[r2SCAN] α-manganese sulfate, -2.4% biaxial strain parallel to (001): a-axis lattice constant = 5.159 Å, lattice parameter b = 7.866 Å, lattice parameter c = 6.970 Å, density = 3.546 g/cc, average nearest-neighbor distance = 1.577 Å, shortest center-to-vertex distance in the O coordination polyhedron = 1.461 Å; vs observed: MnSO4 (Cmcm): a = 5.267, b = 8.046, c = 6.848 Å (diffraction, on the paper's own axes); unstrained MnSO4 (α, Cmcm): density = 3.47 g/cm³ (X-ray density, from lattice constants)
[HSE06+D3] strontium bismuth selenide (Sr3Bi2Se6) (No. 166): a-axis lattice constant = 4.287 Å, lattice parameter c = 61.75 Å, density = 5.851 g/cc, average nearest-neighbor distance = 3.004 Å
[HSE06] magnesium cadmium zinc sulfide (MgCd3Zn2S6) (No. 8): a-axis lattice constant = 21.01 Å, lattice parameter b = 4.021 Å, lattice parameter c = 6.571 Å, density = 4.096 g/cc, average nearest-neighbor distance = 2.417 Å, cell angle beta (conventional cell) = 90.00 °
[r2SCAN] TaCo2Ni intermetallic (No. 119): a-axis lattice constant = 3.642 Å, lattice parameter c = 7.318 Å, density = 12.23 g/cc, average nearest-neighbor distance = 2.575 Å, shortest center-to-vertex distance in the Ta coordination polyhedron = 2.575 Å, distance from tantalum to the furthest atom in its first coordination sphere = 2.581 Å
[PBEsol] Ba2BiTaO6 (Pmm2), -2% uniaxial strain along [010]: a-axis lattice constant = 4.035 Å, lattice parameter b = 7.801 Å, lattice parameter c = 5.500 Å, density = 7.295 g/cc, average nearest-neighbor distance = 2.127 Å, shortest center-to-vertex distance in the Bi coordination polyhedron = 2.215 Å
[HSE06] barium strontium niobium oxide (Ba3Sr2Nb4O15) (No. 156): a-axis lattice constant = 5.737 Å, lattice parameter c = 11.69 Å, density = 5.972 g/cc, average nearest-neighbor distance = 2.070 Å
[r2SCAN] LaZn4 intermetallic (No. 63): a-axis lattice constant = 6.287 Å, lattice parameter b = 10.20 Å, lattice parameter c = 6.035 Å, density = 6.874 g/cc, average nearest-neighbor distance = 2.657 Å, shortest center-to-vertex distance in the Zn coordination polyhedron = 2.481 Å; vs observed: a = 6.34, b = 10.312, c = 6.122 Å (296 K, diffraction, on the paper's own axes)
[r2SCAN] AgC2N3 (Pnma), -1.2% biaxial strain in the (100) plane: a-axis lattice constant = 16.19 Å, lattice parameter b = 3.461 Å, lattice parameter c = 6.125 Å, density = 3.365 g/cc, average nearest-neighbor distance = 1.340 Å, shortest center-to-vertex distance in the N coordination polyhedron = 1.171 Å; vs observed: AgC2N3 (Pnma): a = 16.133, b = 3.612, c = 5.983 Å (diffraction, on the paper's own axes)